Calculated properties

| Compound | Space group | Case | Method | Remark | Volume [Å³/atom] | experimental value |
|---|---|---|---|---|---|---|
| Mg-Cd-Hf-Ni compound Mg3CdHf4Ni6 | Pm | - | DFT (r2SCAN) | - | 16.4 | - |
| Nb-V-Pt compound NbVPt14 | P-1 | - | DFT (PBEsol) | - | 15.0 | - |
| Ru-Ga compound RuGa2 | Fddd | under biaxial strain of +0.5% in the (001) plane | MS1 | - | 14.0 | - |
| GeH2Br2 | C2/c | - | r2SCAN+D3(BJ)-ATM | - | 22.7 | - |
| Hf3Co6B3Si2Ge | Fmm2 | -1.5% biaxial strain in the (001) plane | DFT (r2SCAN) | - | 11.5 | - |
| V8CrMo3 | C2/m | +0.5% biaxial strain in the (100) plane | PET-MAD-S 1.6 (machine-learned potential) | - | 13.9 | - |
| GaIn4N4As | I-4m2 | - | MACE-MPA-0 (machine-learned potential) | - | 17.2 | - |
| SnSi4C | Imm2 | under biaxial strain of -2.4% in the (001) plane | DFT (LDA) | - | 17.2 | - |
| paramontroseite VO2 | Pnma | -0.8% biaxial strain in the (010) plane | MACE-MPA-0 (machine-learned potential) | doubtful: it relaxed to a cell whose proportions differ from the given one's by over 8% | 11.3 | unstrained VO2 (Pnma): volume = 11.21 Å³/atom (diffraction) |
| Y-Cu-Sn compound YCu2Sn2 | P4/nmm | - | hybrid DFT (HSE06) | - | 20.5 | - |
| Sr2ZrPbO6 | P21/c | - | SevenNet-0 (machine-learned potential) | - | 14.8 | - |
| Nb3CrAl2Ge2 (niobium chromium aluminum germanide) | P3m1 | - | hybrid DFT (HSE06) | not the ground state; doubtful | 16.8 | - |
| Hf-Zn-Al compound Hf2ZnAl | Amm2 | - | SOGGA | - | 18.1 | - |
| ZnMg4SSe4 | P1 | -3% uniaxial strain parallel to [001] | DFT (r2SCAN) | - | 24.5 | - |
| Mn-Fe-Co-Ni compound MnFe2CoNi | P4mm | - | DFT (PBEsol) | doubtful | 10.6 | - |
| Al-Mn-Pd compound AlMnPd6 | P4/mmm | - | OFR2 | - | 14.3 | - |